ZnAl2Se4 (C2, #5) | r²SCAN | cell volume per atom 24 Å^3/atom; vs expt.: ZnAl2Se4 (I-4): volume 23.58 Å³/atom (diffraction)
B31 NiSi | GGA-PBE | cell volume per atom 12 Å^3/atom; vs expt.: volume 12.15 Å³/atom (diffraction)
ZnSiPAs (Cc, #9) | PET-OMat-S (machine-learned potential) | cell volume per atom 21 Å^3/atom
KH2P (P21/m) | r²SCAN | cell volume per atom 20 Å^3/atom
ordered ZnSnAs1.5P0.5 (C2, #5) | GGA-PBEsol | cell volume per atom 24 Å^3/atom
Y2O3 (R-3c) | SevenNet-l3i5 (machine-learned potential) | cell volume per atom 15 Å^3/atom; vs expt.: Y2O3 (Ia-3): volume 14.87 Å³/atom (diffraction)
L12 AlCu3 (Pm-3m) | PET-OMat-S (machine-learned potential) | cell volume per atom 12 Å^3/atom
TiMo (Cmmm, #65) | EAM (force field) (remark: doubtful: it relaxed to a cell whose proportions differ from the given one's by over 8%) | cell volume per atom 17 Å^3/atom
Ge3Si3N8 (Pm) | GGA-PBEsol | cell volume per atom 12 Å^3/atom
SnPN3 (Amm2, #38) | PET-OMat-S (machine-learned potential) | cell volume per atom 14 Å^3/atom
bcc Mg | MEAM (force field) | cell volume per atom 23 Å^3/atom; vs expt.: Mg (P63/mmc): volume 23.24 Å³/atom (diffraction)
wurtzite AlP (P6_3mc, #186) | MACE-MPA-0+D3(BJ) (machine-learned potential) | cell volume per atom 20 Å^3/atom
ZnGeO3 (C2/m, #12) | GGA-PBEsol | cell volume per atom 10 Å^3/atom
MgTaVO6 (Amm2, #38) | MACE-MPA-0+D3(BJ) (machine-learned potential) | cell volume per atom 16 Å^3/atom
SnCSi6 (Pm, #6) | PET-OMat-S (machine-learned potential) | cell volume per atom 19 Å^3/atom
PbZrO3 (Amm2, #38) | MACE-MPA-0 (machine-learned potential) | cell volume per atom 15 Å^3/atom; vs expt.: volume 14.36 Å³/atom (diffraction)